First-principles data

AlSBr (P21/m) by HSE06+D3 → computed minimum vertical band gap 4.213 eV
Ag2InF5 (#63), biaxially strained by -1% in the (010) plane by HSE06 hybrid DFT → computed minimum vertical band gap 3.039 eV
C32H30O8S2 (#2) by HSE06+D3(BJ) → computed minimum vertical band gap 1.217 eV, directional harmonic mean hole mass ⟨1/m_h*⟩⁻¹ 5.428 mₑ
NaCaLuH6 (#174) by PBEsol+D3(BJ) → computed minimum vertical band gap 3.465 eV
ZrPt2S4Se2 (P3m1) by rev-vdW-DF2 (remark: doubtful: the gap is so narrow that the bands may be crossed or inverted) → computed minimum vertical band gap 0.854 eV
nitrogen dioxide (#2), 3 GPa by DFT-LDA → computed minimum vertical band gap 2.290 eV
Hg3BeS4 (#38) by DFT-LDA (remark: doubtful: the gap is so narrow that the bands may be crossed or inverted) → computed minimum vertical band gap 0.050 eV
Pb3CdS4 (#31) by vdW-DF-cx → computed minimum vertical band gap 0.606 eV
NbVO5 (#129), +2% axial strain in the [001] direction by TPSS → computed minimum vertical band gap 1.815 eV
Tl2Cu2STe (Amm2) by HSE06 hybrid DFT → computed minimum vertical band gap 0.943 eV
Zr3PtS6Se2 (#156), biaxially strained by -3% in the (0001) plane by B3PW91 → computed minimum vertical band gap 2.325 eV
Zn3CdSn4As6Sb2 (#1) by HSE06 hybrid DFT → computed minimum vertical band gap 0.389 eV
KAgO2 (#47), ε_biax = -3% in the (001) plane, all other strains zero by HSE06 hybrid DFT → computed minimum vertical band gap 2.998 eV, directional harmonic mean hole mass ⟨1/m_h*⟩⁻¹ 1.619 mₑ, strain energy per atom 15.53 meV/atom, average in-plane stress (σ_xx + σ_yy)/2 (tensile > 0) -5.241 GPa
lanthanum lutetium oxide (#74) by B1WC → computed minimum vertical band gap 5.067 eV [experimental value: LaLuO3 (perovskite, Pnma): optical gap = 5.6 eV]
Ag2ZnSiO4 (#7) by DD-PBE0 → computed minimum vertical band gap 2.651 eV
Hf3ZrSe8 (#166) by BEEF-vdW → computed minimum vertical band gap 0.398 eV
Mo2O2ICl7 (#1), 0.5 GPa by GLLB-SC → computed minimum vertical band gap 1.153 eV
PF3 (Ama2) by HSE06+D3 → computed minimum vertical band gap 7.513 eV, median energy of optical transitions 14.18 eV
Ba2AgAuTe2F2 (#115) by HSE06 hybrid DFT → computed minimum vertical band gap 1.809 eV, directional harmonic mean hole mass ⟨1/m_h*⟩⁻¹ 0.485 mₑ
BiAs3Se6 (#11), biaxially strained by +0.75% in the (001) plane by evGW0@r²SCAN → computed minimum vertical band gap 1.166 eV
UO2Cl2 (R-3m) by DFT-LDA → computed minimum vertical band gap 2.068 eV
Cs2GeF2Br2Cl2 (Fmmm) by LC-ωPBE → computed minimum vertical band gap 9.345 eV
germanium diselenide (#92) by HSEsol → computed minimum vertical band gap 2.337 eV [experimental value: GeSe2 (P21/c): band gap = 2.5 eV (crystalline)]
1T-hafnium diselenide, +4.5% axial strain in the [1-100] direction by HSE06+D3 → computed minimum vertical band gap 1.913 eV, directional harmonic mean hole mass ⟨1/m_h*⟩⁻¹ 0.266 mₑ, uniaxial stress (tension positive) 4.810 GPa [experimental value: unstrained HfSe2 (1T, P-3m1): smallest direct gap = 2.02 eV (reflectivity)]